With HSE06, we obtain for Sc₂AgAsTe₂ (space group R-3m, No. 166) a computed VBM–CBM gap of 0.0 eV.
With DD-RSH-CAM with spin-orbit coupling, we obtain for NH₄In₄IBr₄ (space group P-4, No. 81) a computed VBM–CBM gap of 2.3 eV.
Calculations on ZnSrSbAs (space group I4/mmm, No. 139) with r²SCAN+rVV10 yield a computed VBM–CBM gap of 0.0 eV.
With DD-r²SCANH with spin-orbit coupling, we obtain for SnBrF (space group Pnma, No. 62) a computed VBM–CBM gap of 4.7 eV.
Calculations on SnTiO₃ (space group P-31c, No. 163) with r²SCAN yield a computed VBM–CBM gap of 1.4 eV. When SnTiO3 (R-3) is measured, the band gap is 1.82 eV (powder, diffuse reflectance).
Calculations on ZrYN₂ (space group R-3m, No. 166) with LDA yield a computed VBM–CBM gap of 0.0 eV.
Calculations on Be₁₃ZnS₁₅ (space group Cm, No. 8) with r²SCAN yield a computed VBM–CBM gap of 0.8 eV.
Calculations on AlIr₃Th₂ (space group R-3m, No. 166) with r²SCAN yield a computed VBM–CBM gap of 0.0 eV.
With HSE06, we obtain for Be₂CuBS₄ (space group I-4, No. 82) a computed VBM–CBM gap of 3.0 eV.
Calculations on ordered Mg₀.₂Zn₀.₈Te (space group P3m1, No. 156) with HSE06 yield a computed VBM–CBM gap of 2.3 eV.
With r²SCAN+rVV10, we obtain for PrCsS₂ (space group R-3m, No. 166) (remark: 4f levels left out) a computed VBM–CBM gap of 2.4 eV.
Calculations on Sc₁₅Sb₁₇S₄₈ (space group P1, No. 1) with r²SCAN yield a computed VBM–CBM gap of 1.6 eV.
Calculations on CaB₂O₄ (space group Pbcn, No. 60) with HSE06 yield a computed VBM–CBM gap of 7.1 eV.
Calculations on InSbSeS₂ (space group R3m, No. 160) with HSE06 yield a computed VBM–CBM gap of 1.3 eV.
Calculations on CoBa₂NaN₂ (space group P4₂/mnm, No. 136) with HSE06 yield a computed VBM–CBM gap of 0.9 eV.
With HSE06, we obtain for LaSmB₂O₆ (space group R-3, No. 148) (remark: 4f levels left out) a computed VBM–CBM gap of 6.5 eV.
Calculations on NbAlO₃ (space group P-1, No. 2) with HSE06 yield a computed VBM–CBM gap of 1.2 eV.
With DD-RSH-CAM with spin-orbit coupling, we obtain for Ga₃AsS₃ (space group Cm, No. 8) a computed VBM–CBM gap of 2.3 eV.
With evGW0, we obtain for chalcopyrite ZnGeAs₂ (space group I-42d, No. 122) a computed VBM–CBM gap of 1.1 eV. In experiments on ZnGeAs2 (I-42d), the band gap is 1.15 eV (chalcopyrite, at Γ).
Calculations on HfTi2O6 (space group Pbcn) with r²SCAN yield a computed VBM–CBM gap of 3.6 eV.
With r²SCAN+U, we obtain for Ca2V2O7 (space group Pnma) a computed VBM–CBM gap of 3.7 eV. When Ca2V2O7 (P-1) is measured, the band gap is 2.67 eV (powder, UV-visible absorption edge).
With HSE06, we obtain for Nb₃CuO₈ (space group Ibam, No. 72) a computed VBM–CBM gap of 1.9 eV. When Nb3CuO8 (P21/c) is measured, the band gap is 1.3 eV (300 K).
Calculations on Mo₄Tl₂O₁₃ (space group R3, No. 146) with r²SCAN+U yield a computed VBM–CBM gap of 2.1 eV.
Calculations on SnNH₃Br₂ (space group Cm, No. 8) with rev-vdW-DF2 yield a computed VBM–CBM gap of 2.5 eV.